DFT results

- TaS2 (space group Pa-3, cubic): rVV10 calculated Eg 0.0 eV
- In3Al3P4As2 (space group P3m1, trigonal), +1% (0001) biaxial strain: r2SCAN calculated Eg 1.4 eV
- Sr2HgAsSb (space group Cmc21, orthorhombic), +0.5% (001) biaxial strain: HSE06 calculated Eg 0.5 eV
- Ag2Cu2TiS4 (space group I-42m): B3LYP calculated Eg 2.8 eV
- C8H10N2O6 (space group P1, triclinic), uniaxially strained by +2.4% along [100], zero transverse strain: M11 calculated Eg 9.8 eV
- La3ScPt4 (space group P4/mmm, tetragonal): PBEsol+SOC calculated Eg 0.0 eV
- LuScTe2 (space group P-3m1): r2SCAN calculated Eg 0.0 eV
- Mn2C (space group P63/mmc), on the lattice of Mn2N: revTPSS calculated Eg 0.0 eV
- Sn3GeSi2 (space group I-4m2, tetragonal): HSEsol calculated Eg 0.8 eV
- C6H9AlF3NO (space group P21/c, monoclinic): HSE06+D3(BJ) calculated Eg 4.9 eV
- RhAl2 (space group Fm-3m, cubic): HSEsol calculated Eg 0.0 eV
- TaNbInB (space group P-3m1, trigonal): MGGAC calculated Eg 0.0 eV
- ordered Y3Sc0.5Al0.5N4 (space group P2/m, monoclinic): HSE06 calculated Eg 1.2 eV
- Rh3Te4 (space group C2/m, monoclinic): HSE06 calculated Eg 0.0 eV; vs measured: band gap = 0 eV (Cr3S4 type, metallic, no gap)
- Sc8AsP3Te4 (space group R-3m, rhombohedral), in the Sc8AsP3Se4 lattice: HSE06 calculated Eg 0.0 eV
- LiScPb2O6 (space group R3, rhombohedral): HSE06 calculated Eg 2.3 eV
- AlGaSSe2 (space group Imm2, orthorhombic): r2SCAN calculated Eg 2.3 eV
- ordered Sr0.5Ca0.5Te2 (space group P4/nbm, tetragonal), uniaxially strained by -0.8% along [110]: HSEsol calculated Eg 0.7 eV
- Pb5SnZnSe7 (space group R3m, rhombohedral), P = 1.5 GPa: vdW-DF-C09 calculated Eg 0.0 eV
- monoclinic Cu2GeS3, +2.25% shear deformation between [001] and [010]: vdW-DF-cx calculated Eg 0.4 eV; vs measured: unstrained Cu2GeS3 (Cc): band gap = 1.65 eV (powder, 295 K, quantum-efficiency edge)
- HgZn2Te3 (space group Imm2, orthorhombic): MN15 calculated Eg 2.2 eV
- Sn2GeSeTe2 (space group P3m1, trigonal), -1% (0001) biaxial strain: GLLB-SC calculated Eg 0.5 eV
- stannite-type Cu2ZnSiTe4, biaxially strained by +3% in the (110) plane, cell otherwise fixed: evGW0@r2SCAN calculated Eg 0.6 eV; vs measured: unstrained Cu2ZnSiTe4 (tetragonal, I-42m): band gap = 1.47 eV
- ordered W0.5Mo0.5S1.5Se0.5, 2D sheet: HISS calculated Eg 2.2 eV